Simulation summary

Compound & Space group & Case & Theory & Remark & Result & experiment \\
\hline
CaSe & F-43m & - & PBEsol+D3(BJ) & - & V/N 33.4 Å^3/atom & - \\
YScAl$_2$N$_4$ & C2/m, No. 12 & ε$_{biax}$ = +3% in the (001) plane & PET-OMat-S+D3(BJ) (machine-learned potential) & - & V/N 10.9 Å^3/atom & - \\
SiSe2 & Cc & - & DFT-LDA & - & V/N 25.6 Å^3/atom & SiSe2 (Ibam): volume = 28.28 Å³/atom (diffraction) \\
Al$_6$BAs$_7$ & R3m, No. 160 & - & PET-MAD-S 1.6 (machine-learned potential) & - & E$_{form}$ -0.44 eV per atom & - \\
TiTaNb & I4mm, No. 107 & - & DFT (PBEsol) & - & lowest zone-center optical phonon frequency (negative if imaginary) 146.1 1/cm & - \\
Ga$_2$TaNbO$_8$ & Cm, No. 8 & - & SevenNet-0+D3(BJ) (machine-learned potential) & - & bulk modulus B 170 GPa & - \\
MgScAuPt & P4mm, No. 99 & - & DFT (PBEsol) & - & lowest zone-center optical phonon frequency (negative if imaginary) 72.30 1/cm; ρ$_{ph}$(300 K) in the ab plane 14.90 μΩ-cm; phonon-limited resistivity along the c axis at 300 K 15.11 μΩ-cm; λ$_e$-ph 0.497; electronic mean free path at T = 300 K 7.142 nm & - \\
Hg$_3$S$_2$Se & C2/c, No. 15 & - & DFT (r2SCAN) & - & lowest zone-center optical phonon frequency (negative if imaginary) 25.32 1/cm & - \\
Ta3TiRh2 & P4mm & - & PET-OMat-S (machine-learned potential) & without LO-TO splitting & highest phonon wavenumber at q = 0 (without LO–TO splitting) 252 1/cm & - \\
BaSrMg2Zn4Ge4 & C2/m & - & PET-OMat-S (machine-learned potential) & - & bulk modulus B 46 GPa & - \\
LaSeO$_3$Cl & P2$_1$/m, No. 11 & - & hybrid DFT (HSE06) & - & computed bandgap energy 6.30 eV & - \\
MgPb$_2$SnSe$_4$ & P2/m, No. 10 & - & LC-ωPBE & - & V/N 26.2 Å^3/atom & - \\
La$_2$AsSe & P4/mmm, No. 123 & - & DFT (r2SCAN) & - & V/N 29.0 Å^3/atom & - \\
HfPtSi & Imm2 & - & DFT (PBEsol) & - & speed of sound (shear waves, polycrystal) 2.525 km s⁻¹; Debye temperature (elastic) 332.2 K & - \\
Ti$_2$ZrMoC$_4$ & Pmmm, No. 47 & - & HISS & - & computed bandgap energy 0.00 eV & - \\
Mg3BN3 & P4/mmm & +3% biaxial strain in the (001) plane & hybrid DFT (HSE06) & without LO-TO splitting & highest phonon wavenumber at q = 0 (without LO–TO splitting) 1775 1/cm & - \\
Rb2PdS2 & Immm & - & MACE-MPA-0 (machine-learned potential) & - & V/N 27.1 Å^3/atom & - \\
Bi$_4$S$_3$O$_4$ & Amm2, No. 38 & - & DFT (r2SCAN) & without LO-TO splitting & highest phonon wavenumber at q = 0 (without LO–TO splitting) 452 1/cm & - \\
HfZrSeTe$_3$ & Cm, No. 8 & - & DFT-LDA & - & mean density of states in a window of roughly ±0.4 eV centred on E$_F$ 0.261 states/eV per atom & - \\
scandium vanadate (ScVO$_4$) & P2/c, No. 13 & - & hybrid DFT (HSE06) & - & computed minimum direct band gap 3.516 eV & ScVO4 (I41/amd): optical gap = 3.49 eV (77 K, lowest band of the luminescence excitation spectrum) \\
PtAg$_3$ & P4/mmm, No. 123 & - & hybrid DFT (HSE06) & - & computed bandgap energy 0.00 eV & - \\
PbF3 & Fm-3m & - & hybrid DFT (HSE06) & - & unit-cell edge length a 9.016 Å; D$_{calc}$ 4.788 g/cm³; ⟨d$_{NN}$⟩ 2.114 Å; mean nearest-neighbor distance d$_{NN}$(F) 2.068 Å & - \\
ScIrGa$_2$ & Cmcm, No. 63 & -1.5% [010] uniaxial strain & DFT (PBEsol) & without LO-TO splitting & highest phonon wavenumber at q = 0 (without LO–TO splitting) 240 1/cm & - \\
ScAlGa & Cmcm & - & DFT (r2SCAN) & - & room-temperature resistivity 23.3 μΩ-cm & - \\